Simulation summary

HfNbSi2 [Pmn21] by DFT-r2SCAN -> atomic volume 16 A^3/atom
La$_2$Ni$_2$Te$_5$ [P6$_3$/mmc, #194] by r2SCAN+rVV10 -> atomic volume 28 A^3/atom
Si$_3$S$_4$ [Cmmm, #65] by r2SCAN+rVV10 -> atomic volume 24 A^3/atom
GdN [Fm-3m] by DFT-r2SCAN -> atomic volume 15 A^3/atom [experiment: volume = 15.62 Å³/atom (diffraction)]
TiVO4 [P21] by r2SCAN+U -> atomic volume 10 A^3/atom
BiTiSiO$_5$ [P$\bar{1}$, #2] by r2SCAN+U+rVV10 -> atomic volume 14 A^3/atom
CrNiC [Pbcm] by DFT-r2SCAN -> atomic volume 9 A^3/atom
MoSbS$_4$ [P$\bar{1}$, #2] by r2SCAN+rVV10 -> atomic volume 22 A^3/atom
Bi$_2$ZrO$_5$ [Fdd2, #43] by r2SCAN+rVV10 -> atomic volume 16 A^3/atom
YZrAsS$_5$ [P1, #1], no spin by r2SCAN+rVV10 -> atomic volume 21 A^3/atom
Ru4B [P63/mmc] by DFT-r2SCAN -> atomic volume 12 A^3/atom
NbGe5 [P2] by DFT-r2SCAN -> atomic volume 20 A^3/atom